Relaxed structures from a DFT study of wurtzite CdS (P63mc) with Ga on 2.78% of the Cd sites (5.5×10²⁰ cm⁻³); periodic array of neutral dopants, at the undoped r2SCAN+rVV10 lattice

They can include metastable forms, forms that only their symmetry keeps from distorting, and reference structures, such as a clean host or a free molecule. Many lattices were held, and may come from another functional.

A doped cell (35 Cd, 1 Ga and 36 S atoms), relaxed in r2SCAN on the undoped crystal's lattice:
72
Lattice="6.2154 10.7654 0 -6.2154 10.7654 0 0 0 13.4722" pbc="T T T"
Cd -2.057 5.974 0.002
Cd 2.057 5.974 0.002
Cd -4.143 9.585 0.002
Cd 4.142 9.586 0.003
Cd -2.084 13.152 0.001
Cd 2.085 13.152 0.001
S 0 2.392 2.517
S 0 9.571 2.534
S 0 16.747 2.53
S -2.051 5.974 2.552
S 2.052 5.974 2.552
S -4.14 9.587 2.552
S 4.141 9.587 2.552
S -2.087 13.146 2.551
S 2.087 13.146 2.551
Cd -2.072 15.551 3.346
Cd 2.072 15.552 3.346
Cd 0 19.138 3.348
Cd 0.001 4.758 3.388
Cd -2.066 8.376 3.362
Cd 2.067 8.376 3.362
Cd -4.164 11.973 3.379
Cd 0 11.959 3.363
Cd 4.165 11.973 3.379
S -2.069 8.367 5.908
S 2.073 8.369 5.908
S 0.002 11.965 5.909
S -2.07 15.549 5.888
S 2.073 15.551 5.887
S 0.001 19.138 5.889
S 0.003 4.58 5.981
S -4.302 12.048 5.975
S 4.306 12.049 5.975
Ga 0.003 2.37 6.735
Cd -2.077 5.962 6.737
Cd 2.083 5.965 6.736
Cd -4.156 9.556 6.74
Cd 0.001 9.57 6.748
Cd 4.159 9.559 6.742
Cd -2.075 13.174 6.741
Cd 2.079 13.176 6.739
Cd 0 16.746 6.738
S 0 2.387 9.064
S -2.077 5.981 9.266
S 2.077 5.981 9.266
S -4.146 9.564 9.268
S 0 9.571 9.281
S 4.146 9.564 9.269
S -2.07 13.164 9.269
S 2.07 13.164 9.268
S 0 16.747 9.274
Cd 0 4.788 10.057
Cd -2.068 8.374 10.115
Cd 2.068 8.374 10.116
Cd -4.138 11.958 10.064
Cd 0.001 11.961 10.115
Cd 4.137 11.957 10.065
Cd -2.069 15.554 10.12
Cd 2.068 15.554 10.12
Cd 0.001 19.134 10.12
S 0 4.772 12.592
S -4.155 11.969 12.598
S 4.155 11.969 12.598
S -2.076 8.371 12.651
S 2.076 8.371 12.652
S 0 11.969 12.651
S -2.078 15.549 12.654
S 2.078 15.549 12.654
S 0 19.147 12.654
Cd 0 2.395 13.455
Cd 0 9.572 13.466
Cd 0 16.749 13.463
